Calculations on GdAg2Si2 in I4/mmm with r2SCAN meta-GGA yield a maximum local magnetic moment of 7.10 Bohr magnetons, a μ_0M_s of 0.00 T, an absolute spin polarisation at the Fermi level of 0.0 % and a magnetic energy difference ΔE = E_other − EFM (lowest-energy other order) of -7 meV per magnetic atom.
With r2SCAN+rVV10, we obtain for Ag2PbSiSe4 in I222 a ρ of 6.54 g/cm3, a formation energy ΔEcp relative to the most competing phases of 25 meV per atom and a cohesive energy of 3.53 eV/atom.
With r2SCAN meta-GGA, we obtain for LiSn in R-3 a volume of 24.4 Å^3/atom. In the lab, LiSn (P2/m) shows a volume of 20.53 Å³/atom (diffraction).
With r2SCAN+rVV10, we obtain for α-lead difluoride in Pnma a ρ of 8.72 g/cm3 and a cohesive energy of 4.22 eV/atom. When it is measured, the density is 8.37 g/cm³ (α, PbCl2 type, X-ray) and the cohesive energy is 244.2 kcal/mol (PbCl2 type).
Calculations on Li2(N3)Cl in P-4m2 with GGA-PBE yield a total magnetic moment per atom of 0.00 μ_B/atom.
With r2SCAN+U, we obtain for Na3Ni4O8 in P1 a ρ of 4.67 g/cm3 and a formation energy ΔEcp relative to the most competing phases of 7 meV per atom.
Calculations on chromium trifluoride in Im-3 with r2SCAN+U yield a volume of 17.1 Å^3/atom.
Calculations on Cs6Cu3Cl10 in P1 with r2SCAN+rVV10 yield a volume of 28.8 Å^3/atom.
Calculations on LiMo2O4 in R3m with r2SCAN meta-GGA (remark: the magnetic order is undecided) yield a maximum local magnetic moment of 1.17 Bohr magnetons, a μ_0M_s of 0.00 T, an absolute spin polarisation at the Fermi level of 0.0 % and a magnetic energy difference ΔE = E_other − EFM (lowest-energy other order) of -4 meV per magnetic atom.
With r2SCAN meta-GGA, we obtain for PbYCuSe3 in Cmcm a total magnetic moment per atom of 0.00 μ_B/atom.
With GGA-PBE, we obtain for MgMoO4·H2O in P-1 a volume of 12.3 Å^3/atom. Experimentally, it has a volume of 11.79 Å³/atom (diffraction).
With r2SCAN meta-GGA, we obtain for HfPt5Zn2 in I4/mmm a ρ of 17.59 g/cm3, a formation energy ΔEcp relative to the most competing phases of 32 meV per atom, a cohesive energy of 5.57 eV/atom and a density of states at the Fermi energy of 0.34 per eV per atom.
With GGA-PBE, we obtain for BaMgPt in Pnma a total magnetic moment per atom of 0.00 μ_B/atom.
With GGA-PBE, we obtain for NaTe in Im-3m a formation energy of -0.51 eV/atom. In the lab, NaTe (phase not stated) shows a formation enthalpy of -173.3 kJ/mol.
Calculations on pyrite-type iridium dioxide with GGA-PBE yield a volume of 9.9 Å^3/atom. In experiments on IrO2 (P42/mnm), the volume is 10.68 Å³/atom (diffraction).
With GGA-PBE, we obtain for V6GaSn in Pm-3 a calculated band gap Eg of 0.00 eV.